When the (01-11) surface of CaGa2H2 (P-3m1) is calculated with r2SCAN+rVV10, the E_surf is 1.02 J/m^2.

We ran HSE06+D3 on Bi4SnTe7 (P-3m1) and found that its calculated minimum vertical gap between the valence and conduction bands is 0.59 eV, its density ρ is 7.98 g cm⁻³ and its decomposition energy (negative if stable) is 0 meV/atom.

When Ca2RuGa3(21-30) surface (P63/mmc) is calculated with r2SCAN, the E_surf is 0.97 J/m^2.

We ran Boltzmann equation in r2SCAN on AgCuHgSnTe4 (I-4) (remark: without scattering by electrons) and found that its maximum-to-minimum directional phonon thermal conductivity ratio at room temperature from the r²SCAN functional is 1.1, its κ_lat along the lowest-conductivity axis (T = 300 K, r²SCAN) is 1.39 W/mK and its r2SCAN BTE lattice thermal conductivity at room temperature, averaged over x, y and z is 1.48 W/mK.

When Sr2La2MgZr3O12 (P1) is calculated with HSE06, the calculated minimum vertical gap between the valence and conduction bands is 5.31 eV.

When Pr2Pd4P3 (I-4m2) is calculated with r2SCAN with the coupling to phonons, the r2SCAN electronic specific heat coefficient γ, including any spin-orbit correction is 3.81 mJ/(mol K²).

We ran r2SCAN on Ag2CdSiS4 (I-42m) and found that its ΔE_f is -0.56 eV/atom.

We ran HSE06 on MgZn2S3 (Cmc21) (temperature: 300) and found that its lattice thermal cond. κ_latt ∥ c (T = 300 K, HSE06, Boltzmann eq.) is 16.65 W/mK.

When Ca3AlN3 (P63/m) is calculated with r2SCAN, the magnetic moment is 0.00 μB per atom.

When Zr4BN3 (Pm-3m) is calculated with r2SCAN, from the Fermi surface, the mean plasma frequency is 5.34 eV.

We ran TASK on rubidium metatitanate (Cmce) and found that its excess of the minimum direct energy gap over E_g (DFT, TASK functional) is 0.01 eV.

We ran r2SCAN on LuMn2O5 (Pbam) and found that its largest atom-resolved magnetic moment is 3.15 μ_B, its μ_0M_s is 0.00 T and its energetic preference for ferromagnetism over the lowest-lying alternative ordering is -27 meV per magnetic atom.

We ran LDA on Ho4BS3 (R-3m) and found that its ΔE_f is -1.67 eV/atom.

We ran HSE06 on Sr2PrSbO6 (P21/c) and found that its ΔE_f is -2.63 eV/atom.

When Mn2Co3Si (P-3m1) is calculated with r2SCAN, the volume is 11.1 Å3/atom.

We ran PBEsol on SrTa2O6 (Pnma) (temperature: 300) and found that its κ_L along the c axis at room temperature from the phonon BTE with PBEsol is 3.41 W/mK.

We ran r2SCAN+rVV10 on ordered Mg0.25Zn0.75O(0 1 0) surface (Pmn21) and found that its ionisation energy is 6.18 eV.

We ran Boltzmann equation in the hybrid HSE06 on orthorhombic CrVO4 (Cmcm) (remark: without scattering by spins) and found that its highest-to-lowest directional ratio of lattice thermal conductivity κ_l at room temperature obtained by solving the BTE with HSE06 is 1.12, its HSE06-BTE phonon thermal conductivity at room temperature, minimised over all directions is 26.73 W/mK and its directionally averaged HSE06 κ_L at room temperature is 28.35 W/mK.

We ran r2SCAN on ordered Hg0.5Zn0.5O (R-3m) and found that its ΔE_f is -0.96 eV/atom.

When ordered Mg0.75Cd0.25O(1 2 0) surface (Pmn21) is calculated with r2SCAN+rVV10, the E_surf is 1.46 J/m^2.

When Mg2Sn2As3P (C2) is calculated with TASK, the excess of the minimum direct energy gap over E_g (DFT, TASK functional) is 0.00 eV.

When LiNb2O5 (P-1) is calculated with r2SCANh, the calculated band-gap energy is 0.89 eV.

When LaAuO2 (P63/mmc) is calculated with r2SCAN, the ΔE_f is -2.38 eV/atom.

When CuCdF4 (I4/mcm) is calculated with r2SCAN+U, the volume is 12.2 Å3/atom. In the lab, it shows a volume of 12.21 Å³/atom (293 K, diffraction).

We ran PBEsol on Sr3In (P63/m) and found that its magnetic moment is 0.00 μB per atom.

We ran r2SCAN on Ca3Cu4Si4(0 1 3) surface (Immm) and found that its electron work function is 3.35 eV.

We ran r2SCAN on ordered Mg0.5Zn0.5TiO3 (R3) and found that its density ρ is 4.56 g cm⁻³, its decomposition energy (negative if stable) is 4 meV/atom and its atomisation energy per atom is 5.90 eV/atom.

We ran r2SCAN on Nb4W5 (I4/mmm) and found that its E_p,mid/E_p,max of the three principal plasma energies is 0.86, its solar absorptance of a flat surface is 34 %, its luminous transmittance in daylight (200 nm film) is 0.00 %, its plasmonic figure of merit −ε′/ε″ at 555 nm is 0.07, its power reflection coefficient at 555 nm is 56 % and its polarization contrast in reflectance at 555 nm is 0 points.

When Ba2Y2Zn8O13 (P1) is calculated with r2SCAN, the magnetic moment is 0.00 μB per atom.

We ran r2SCAN on fluorite-type radium fluoride and found that its ΔE_f is -4.07 eV/atom.

When MoRu3 (P63/mmc) is calculated with r2SCAN, the bulk modulus B_0 is 321 GPa.

When Gd2Ti2O5Te2 (I4/mmm) is calculated with HSE06, the calculated band-gap energy is 0.29 eV.